Experiment gives Gd3Si2S8Br (C2/c) a volume of 22.13 Å³/atom (diffraction). PBE+U predicts that Gd3Si2S8Br (C2/c) has a V/N of 22.9 Å³/atom.
r2SCAN+rVV10 predicts that SnAuZnLi (F-43m) (remark: doubtful: it includes the strain energy of another functional's geometry) has an E_form of -0.24 eV/atom.
r2SCAN predicts that Ti2WSi2Ge4 (C2) (+1.6% uniaxial strain along [010]) has a first-shell W bond distance (max.) of 2.852 Å and an average lateral strain of -0.237 %.
r2SCAN gives Y2ScAlN4 (P2/m) (at 2 GPa) a V/N of 12.2 Å³/atom.
PBE predicts that AlB4N5 (R3m) ((10-10)-plane biaxial strain: +1%) (remark: doubtful) has an electron effective mass m* of 0.52 m₀.
GFN1-xTB (tight binding) gives wurtzite InN (P6_3mc) ((10-10)-plane biaxial strain: -1%) a lowest ω_opt(Γ) (< 0 if imaginary) of 66.87 cm^-1.
PET-OMat-S (machine-learned potential) predicts that Al2InN3 (Cmc2_1) (-0.75% strain applied along the [001] axis) has a V/N of 12.1 Å³/atom.
PET-OMat-S (machine-learned potential) gives Pd2Ni2GeSi3 (Pm) a K0 of 143 GPa.
revPBE+D3(BJ) gives SnGeO2S2 (Cmmm) (at 8 gigapascals) a calculated band gap of 0.00 eV.
rev-vdW-DF2 gives Zr2SnTe6 (P-3m1) an electronic DOS in a window of about ±0.2 eV centered on the Fermi energy of 0.365 states/eV per atom.
LDA gives ScGe2SbTe5 (P3m1) ((0001)-plane biaxial strain: +1.5%) an electron effective mass m* of 0.26 m₀.
LDA gives a sheet of CaCl2 (+2.4% biaxial strain in its plane) a valence band maximum below the vacuum level of 8.24 eV.
PBEsol gives AuAgCl2 (R-3m) an E_form of -0.09 eV/atom.
In the lab, BiMgK (P4/nmm) shows a band gap of 0.02 eV (single crystal, 5.2 K, scanning tunnelling spectroscopy). PBE0 gives BiMgK (P4/nmm) a calculated band gap of 1.63 eV.
LAK gives ReTe2 (Pa-3) a net magnetic moment μ of 0.34 μB/atom.
LDA gives CrAgSe2 (R3m) ((0001)-plane biaxial strain: +1%) a lowest ω_opt(Γ) (< 0 if imaginary) of 57.97 cm^-1.